compound & space group & case & functional & remark & atomic volume [Å³/atom] & measured \\
\hline
monoclinic Pb7 S1 Te6 & C2/m, monoclinic & - & r²SCAN & - & 33.6 & - \\
hexagonal Cl2 F1 La1 & P6$_{3}$/mmc, hexagonal & - & vdW-DF-C09 & doubtful: it relaxed to a cell whose proportions differ from the given one's by over 8% & 22.5 & - \\
monoclinic mercury(II) cyanamide & P2$_{1}$/c, monoclinic & (001) biaxial strain, ε = -1% & rev-vdW-DF2 & - & 15.4 & unstrained HgCN2 (P21/c): volume = 15.25 Å³/atom (diffraction) \\
triclinic C$_{32}$H$_{30}$O$_{8}$S$_{2}$ & P$\bar{1}$, triclinic & under an applied pressure of 1.5 GPa & PET-OMat-S+D3(BJ) (machine-learned potential) & - & 8.7 & C32H30O8S2 (P-1) at ambient pressure: volume = 9.78 Å³/atom (100 K, diffraction) \\
Ca5P8 & C2/m & +1% biaxial strain in the (001) plane & HSE & - & 22.8 & - \\
LiLa2NbO6 & P21/c & +2.4% biaxial strain in the (001) plane & GGA-PBEsol & - & 13.0 & - \\
monoclinic As1 Co2 Pd1 Te1 & P2$_{1}$/m, monoclinic & - & r²SCAN & - & 16.5 & - \\
cubic Lu2 Ni1 S4 & Fd$\bar{3}$m, cubic & - & r²SCAN & not the ground state & 21.7 & - \\
tetragonal In3 Os1 & P4$_{2}$/mnm, tetragonal & - & GGA-PBEsol & - & 22.3 & - \\
Ir4Pd5 & I4/mmm & - & r²SCAN & - & 14.9 & - \\
tetragonal Cu1 P1 Pt5 & P4/mmm, tetragonal & (001) biaxial strain, ε = -1.5% & PET-MAD-S 1.6 (machine-learned potential) & - & 14.6 & - \\
orthorhombic Al1 As2 Ga3 P2 & Fmm2, orthorhombic & (100) biaxial strain, ε = +1% & PET-MAD-S 1.6+D3(BJ) (machine-learned potential) & - & 21.5 & - \\